Q: What does revTPSS give for InN (indium(III) nitride)?
A: The elastic constant C33 is 204 GPa, the elastic constant C44 is 43.4 GPa and the elastic constant C66 is 48.4 GPa.
Experimentally, InN (P63mc) has a C33 of 265 GPa (film, grazing-incidence inelastic x-ray scattering), a C44 of 55 GPa (film, grazing-incidence inelastic x-ray scattering) and a C66 of 58 GPa (film, grazing-incidence inelastic x-ray scattering).

Task: estimate the HSE06 result for La4Ni3O10 (space group Cmce).
Answer: lattice constant a 5.403 Å, lattice constant b 27.854 Å and lattice constant c 5.508 Å
In experiments on it, a = 5.413, b = 27.96, c = 5.462 Å (diffraction, on the paper's own axes).

Task: estimate the G0W0 from HSE06 result for Sn2P2Se6 (space group P21/c) (on the r2SCAN+rVV10 structure).
Answer: calculated band gap 2.10 eV
Experimentally, Sn2P2Se6 (P21/c) has a band gap of 1.73 eV (single crystal).

Task: estimate the rVV10 result for rutile-type zinc difluoride.
Answer: calculated least direct gap 3.22 eV
Experimentally, it has a band gap of 7.0 eV.

Q: What does r²SCAN+D4 give for GdScO3 (space group Pnma) (remark: in its own antiferromagnetic order)?
A: The magnetic moment is 0.00 μB/atom.

Task: estimate the LAK result for H$_{3}$PO$_{4}$ (phosphoric acid) (space group P2$_{1}$/c).
Answer: formation energy -1.62 eV/atom
As measured, H3PO4 (P21/c) has a formation enthalpy of -1284.4 kJ/mol (298 K).

Task: estimate the LDA result for AlN (aluminum nitride) (remark: of the electrons alone, at long wavelengths).
Answer: refractive index 2.11 and birefringence 0.0523
In the lab, it shows a refractive index of 2.15 (infrared).

Task: estimate the r2SCAN result for rhombohedral Bi2Te3 (space group R-3m).
Answer: isotropic shear modulus 11.5 GPa, isotropic Young's modulus 28.3 GPa, isotropic Poisson's ratio 0.232, elastic constant C11 60.1 GPa, elastic constant C12 16.5 GPa and elastic constant C13 8.2 GPa
In experiments on it, the shear modulus is 18 GPa (polycrystal, 300 K, resonant ultrasound), the Young's modulus is 32.4 GPa (single crystal, bulk, nanoindentation), the C11 is 68.5 GPa (280 K, ultrasound), the C12 is 21.8 GPa (280 K, ultrasound) and the C13 is 27 GPa (280 K, ultrasound).

Task: estimate the HSEsol result for chromium germanium carbide MAX phase (space group P6$_{3}$/mmc).
Answer: bulk modulus 148 GPa
Measurements on it find a bulk modulus of 165 GPa (sound velocities).

Q: What does vdW-DF2 give for NaInSe$_{2}$ (space group R$\bar{3}$m)?
A: The lattice constant a is 4.163 Å and the lattice constant c is 21.322 Å.
In experiments on NaInSe2 (R-3m), a = 3.972, c = 20.89 Å (powder, X-ray diffraction).

Task: estimate the PBE0 result for CsPbI$_{2}$Br (space group Pnma).
Answer: calculated band gap 3.08 eV

Q: What does vdW-DF3-opt2 give for Nd$_{10}$OSe$_{14}$ (space group I4$_{1}$/acd)?
A: The lattice constant a is 15.616 Å and the lattice constant c is 20.638 Å.
Experimentally, it has a = 15.598, c = 20.629 Å (293 K, diffraction).

Q: What does LDA give for PbCuAsS3 (space group Pmn21)?
A: The electronic permittivity is 11.3.

Task: estimate the optB86b-vdW result for SiP2O7 (space group Pa-3).
Answer: volume 11.3 Å³/atom
In the lab, SiP2O7 (P21/c) shows a volume of 11.01 Å³/atom (diffraction).

Task: estimate the r2SCAN result for Na$_{2}$ZnSn$_{2}$S$_{6}$ (space group Fdd2).
Answer: volume 25.8 Å³/atom
In experiments on it, the volume is 25.28 Å³/atom (293 K, diffraction).

Task: estimate the r²SCAN-L result for rock-salt CaS (space group Fm-3m) (remark: without LO-TO splitting).
Answer: highest zone-center phonon 231 cm-1
In experiments on it, the highest zone-centre phonon is 229 cm⁻¹ (single crystal, infrared reflection).